Computed values

Hf2RuN3 (space group Immm) was studied in r2SCAN, where its ρ_calc equals 12.45 g/cc, its average distance from each atom to its closest neighbor equals 2.212 angstrom, its cell length a equals 3.197 angstrom, its lattice parameter b equals 4.501 angstrom, its cell parameter along the c axis equals 9.272 angstrom and its ⟨d⟩ from the Ru site to its 6 NNs equals 2.248 angstrom.

SiO2 (space group Ibam) (ε_[100] = -2.4%, uniaxial) was studied in PBEsol+D3, where its calculated minimum direct energy gap equals 5.958 eV. Measurements on unstrained SiO2 (P42/mnm) find an optical gap of 8.75 eV (single crystal, 290 K, optical absorption threshold).